Task: estimate the r²SCAN+rVV10 result for the (1-20) surface plane of Au3Al(NO2)4(NO3)16 (No. 2).
Answer: surface energy σ 0.21 J m⁻²

Task: estimate the r²SCAN+U result for V2B2O5 (P-1).
Answer: calculated Eg (direct) 2.69 eV

Task: estimate the DFT (r2SCAN) result for Au7Ga2 (No. 189).
Answer: atomic volume 17.2 A^3/atom
When it is measured, the volume is 16.75 Å³/atom (diffraction).

Q: What does RPBE give for the (112) surface of Pd5InAs (P4/mmm)?
A: The DFT (RPBE) adsorption energy for H* is -0.46 eV, the DFT (RPBE) adsorption energy for O* is 1.50 eV and the RPBE adsorption energy difference E_ads(H) − E_ads(O) is -1.95 eV.

Task: estimate the r²SCAN+D4 result for Bi2Ge3Se6 (No. 160).
Answer: shear modulus of elasticity 17 GPa and modulus of elasticity 43 GPa

Q: What does DFT (r2SCAN) give for Ca2MgGe2 (No. 12)?
A: The ρ is 3.46 g/cm^3, the energy above the lowest-energy combination of other phases is 62 meV per atom, the E_coh is 3.36 eV/atom and the D(EF) is 0.19 per eV per atom.

Task: estimate the DFT (r2SCAN) result for the (21-30) surface of Ti2Mn3Si (P63/mmc).
Answer: surface energy σ 2.16 J m⁻²

Q: What does hybrid DFT (HSE06) give for a neutral O vacancy in ScIn(PO4)2 (C2/m) (O-rich)?
A: The ΔEf is 4.17 eV.

Q: What does hybrid DFT (HSE06) give for barium magnesium niobate (No. 194)?
A: The calculated band gap is 4.57 eV.

Task: estimate the DFT (r2SCAN) result for monazite-type yttrium phosphate.
Answer: net magnetic moment μ 0.00 μ_B/atom

Task: estimate the DFT (r2SCAN) result for Ir3Zn (No. 44).
Answer: ρ 18.99 g/cm^3, energy above the lowest-energy combination of other phases -2 meV per atom, E_coh 5.83 eV/atom and D(EF) 0.44 per eV per atom

Task: estimate the DFT (r2SCAN) result for SrNiIn4 (No. 63).
Answer: atomic volume 23.5 A^3/atom

Q: What does r²SCAN+U give for a neutral O vacancy defect in eskolaite (chromia) (O-rich)?
A: The ΔEf is 5.69 eV.

Q: What does DFT (r2SCAN) give for orthorhombic molybdenum nickel boride?
A: The r2SCAN full-QHA average linear CTE at 300 K is 6.1 ×10⁻⁶ K⁻¹ and the fraction of the positive contribution to thermal expansion canceled by modes with negative Grüneisen parameters at 300 K (r2SCAN) is 0.00 %.

Q: What does DFT (r2SCAN) give for UZrC2 (No. 166) (no spin)?
A: The atomic volume is 14.1 A^3/atom.

Q: What does r²SCAN0 give for Ba24Sr11ScO36 (No. 25)?
A: The net magnetic moment μ is 0.00 μ_B/atom.

Q: What does DFT (r2SCAN) give for gadolinium zirconate pyrochlore?
A: The ρ is 6.85 g/cm^3, the energy above the lowest-energy combination of other phases is 19 meV per atom and the E_coh is 7.32 eV/atom.

Task: estimate the DFT (r2SCAN) result for the (102) surface plane of Si2BAs (No. 122).
Answer: surface energy σ 1.66 J m⁻²

Task: estimate the r²SCAN+rVV10 result for MgHgF4 (No. 36).
Answer: ρ 6.74 g/cm^3, energy above the lowest-energy combination of other phases 54 meV per atom and E_coh 3.71 eV/atom

Task: estimate the DFT (r2SCAN) result for a dilute Mn dopant in α-hafnium.
Answer: solution energy of Mn on the Hf site 0.31 eV, E_sol(Mn_Hf) at the solubility limit 0.60 eV and relaxation volume of Mn on the Hf site -6.4 Å^3

Q: What does r²SCAN+rVV10 give for Ti3N2 (No. 71)?
A: The shear modulus of elasticity is 135 GPa and the modulus of elasticity is 337 GPa.

Q: What does DFT (r2SCAN) give for the (010) surface plane of Hf5Sn2 (No. 63) (remark: on the first side of (010), next to Hf)?
A: The energy barrier for CH4 dissociation from the molecularly adsorbed state (r²SCAN) is 1.11 eV, the CH4 dissociation barrier starting from the gas-phase molecule at the r2SCAN level is 0.927 eV, the final-state energy for CH4 dissociation onto adjacent sites (r2SCAN) is -0.15 eV and the TS energy for CH4 bond scission calculated with the r2SCAN meta-GGA is 0.93 eV.

Q: What does DFT (r2SCAN) give for the (100) surface plane of tetragonal perovskite strontium hafnate?
A: The surface energy σ is 1.38 J m⁻².

Q: What does DFT (r2SCAN) give for NdIr2Zn9 (I41/amd)?
A: The atomic volume is 15.7 A^3/atom.

Task: estimate the r²SCAN+rVV10 result for RbHgI3 (P21/c).
Answer: formation enthalpy -0.90 eV/atom

Task: estimate the hybrid DFT (HSE06) result for VRe2O9 (No. 36).
Answer: calculated band gap 3.22 eV

Task: estimate the the study of adsorption in HSE06 (starting from r²SCAN's structures) result for the (001) surface plane of ThPSe (No. 129).
Answer: HSE06 ΔE_ads(H) 1.20 eV

Q: What does r²SCAN+rVV10 give for K2InBi2 (No. 12)?
A: The formation enthalpy is -0.42 eV/atom.

Task: estimate the RPBE result for the (10-1) surface plane of Nd6RhTe5 (No. 12).
Answer: DFT (RPBE) adsorption energy for H* -0.72 eV, DFT-RPBE OH adsorption energy -1.22 eV and E_ads(H) − E_ads(OH) (RPBE) 0.50 eV

Q: What does DFT (r2SCAN) give for La2Rh2Zn (No. 15)?
A: The ρ is 8.29 g/cm^3, the energy above the lowest-energy combination of other phases is 22 meV per atom, the E_coh is 4.77 eV/atom and the D(EF) is 0.51 per eV per atom.

Task: estimate the a hybrid's calculation of manganese's light (HSE06 ΔSCF on r²SCAN+U's structure, scaled to measurement) result for KZnAsO4 (No. 82).
Answer: Mn²⁺ emission energy 2.159 eV

Q: What does DFT (r2SCAN) give for MnIrO4 (No. 109)?
A: The net magnetic moment μ is 0.00 μ_B/atom.